Simulation summary

HfSeTe3Zr (space group No. 8) by rev-vdW-DF2 => D(E) averaged from about 0.4 eV below to about 0.4 eV above E_F 0.241 states/eV per atom
Cd2Li2PSb (space group No. 160), neutral Li vacancy (V_Li) (4-fold site), relative to the pure elements, supercell of 24 atoms by r2SCAN+D4 (remark: doubtful: it includes the strain energy of another functional's geometry) => formation energy E_f 1.55 eV
Ag6CdHg2S6Se6Sn3 (space group No. 1) by r²SCAN => excess enthalpy over a mechanical mixture of P1 Ag2HgSnS2Se2 and P1 Ag2CdSnS2Se2 0.325 meV per atom
Ga2MnZn (space group No. 123), Hg incorporated on the Zn sublattice (Hg_Zn), 1 out of 8 by r²SCAN => substitution energy 0.91 eV
Fe3Pd2Pt(110) surface (space group No. 47), 6.5 Å thick layer by HSE06 => total magnetic moment per atom 1.81 Bohr magnetons per atom
AsCu4(110) surface (space group No. 87), 4.1 Å thick layer by LDA => calculated band gap 0.00 eV
AgAlS2 (space group No. 156), Ga incorporated on the Ag sublattice (Ga_Ag), 1 out of 9 by HSE06 => calculated maximum gap around the Fermi energy 2.155 eV, calculated electronic gap between occupied and empty levels 2.155 eV [expt.: undoped AgAlS2 (I-42d): band gap = 3.13 eV (single crystal, room-temperature gap)]
Ga2O6Sr3(101) surface (space group No. 139), 7.6 Å thick layer by HSE06 => calculated lowest direct bandgap 3.542 eV
Cu2HgSnS4 (space group I-42m), V substituting for Sn, 1 in 4 by r²SCAN => calculated electronic gap between occupied and empty levels 0.025 eV
rock-salt CrN (space group Fm-3m) by WC (remark: not the ground state) => D(E) averaged from about 0.4 eV below to about 0.4 eV above E_F 0.977 states/eV per atom, spin polarization P close to the Fermi level 52.81 %, largest single-site spin moment (m_max) 1.811 μ_B [expt.: ordered moment = 2.4 μB (for Cr, in the orthorhombic phase below the Néel point, by neutron diffraction)]
GeHf (space group No. 225), neutral Ge vacancy (V_Ge), supercell of 32 atoms, under germanium-rich conditions by MACE-MPA-0 (machine-learned potential) => formation energy E_f 2.14 eV
ordered Hf0.5Zr1.5S3 (space group No. 12) by PBEsol => enthalpy of formation -1.73 eV per atom
Ni2SnZr2(100) surface (space group No. 136), 10.5 Å thick layer by HSEsol => calculated band gap 0.00 eV
TiRh2Al (space group I4/mmm) by r2SCAN+SOC => D(E) averaged from about 0.4 eV below to about 0.4 eV above E_F 0.374 states/eV per atom
IrPTe(010) surface (space group No. 29), 6.1 Å thick layer by HISS => calculated lowest direct bandgap 1.928 eV
C2Mg(100) surface (space group No. 136), 3.9 Å thick layer by HSE06 => calculated lowest direct bandgap 4.843 eV
Mg2Pd3Sb(11-20) surface (space group No. 164), 9.1 Å thick layer by mBEEF => D(E) averaged from about 0.2 eV below to about 0.2 eV above E_F 0.326 states/eV per atom
CsKNa2Se2 (space group No. 11) by LDA (remark: doubtful: it includes the strain energy of another functional's geometry) => enthalpy of formation -1.12 eV per atom
CoNi2Sn4 (space group No. 12) by SevenNet-0 (machine-learned potential) => lowest zone-center optical phonon frequency (negative if imaginary) 69.18 1/cm
Zn3SeTe2 (space group P63mc) by PET-OMat-S (machine-learned potential) (remark: without LO-TO splitting) => highest phonon wavenumber at q = 0 (without LO–TO splitting) 218 1/cm
baddeleyite-type TiO2 (space group P21/c) by MACE-MPA-0 (machine-learned potential) => mean atomic volume 10.0 A^3/atom [expt.: volume = 8.68 Å³/atom (diffraction)]
Al2GaMgZn (space group No. 107), In incorporated on the Mg sublattice (In_Mg), 1 out of 5 by r2SCAN+SOC => substitution energy 0.53 eV
YRuAl11 (space group P-1), neutral Al vacancy (next to 8 Al and 2 Ru), 26-atom cell, from the pure elements by r2SCAN+SOC (remark: doubtful: it includes the strain energy of another functional's geometry) => formation energy E_f 0.49 eV
Co6FeGa3(010) surface (space group No. 11), 4.0 Å thick layer by vdW-DF-cx (remark: doubtful: it includes the strain energy of another functional's geometry) => surface energy γ 2.20 J/m2
Bi2CuPd9 (space group No. 123), In incorporated on the Pd sublattice (In_Pd) (site 4 of 4), 1 out of 18 by PBEsol => unit cell dimension a 4.007 Å, unit-cell edge length c 11.99 Å, average of the 12 shortest interatomic distances from the doping site 2.855 Å, ΔV_atom/V_atom 1.569 %
TiAuZn2 (space group Fm-3m) by PBEsol => elastic modulus C44 79.37 GPa, ν (Hill average) 0.355, longitudinal wave velocity of the polycrystalline aggregate 4.387 km s⁻¹, S-wave velocity of the polycrystalline material 2.078 km s⁻¹, Θ_D (elastic) 283.7 K
Rb2ZnAsH (space group P21/m) by LDA (remark: doubtful) => hole effective mass (harmonic mean over directions) 1.804 mₑ
Al2GeO5(001) surface (space group No. 63), 9.4 Å thick layer by HSE06 => electron affinity 3.42 eV
Ti3TaNb3C7 (space group R3m) by r2SCAN+SOC => enthalpy of formation -0.88 eV per atom
Mg4Pd5Au (space group P4/mmm), (110) surface, 9.1 Å film by HSE06 (remark: doubtful: it includes the strain energy of another functional's geometry) => surface energy γ 1.10 J/m2
PdTi5(100) surface (space group No. 65), 8.7 Å thick layer by PBEsol => surface energy γ 1.96 J/m2
Cd5S2Te4Zn (space group No. 156), neutral Cd interstitial (Cd_i), relative to the pure elements, supercell of 48 atoms by r2SCAN+D3(BJ)-ATM+SOC (remark: doubtful: it includes the strain energy of another functional's geometry) => formation energy E_f 1.87 eV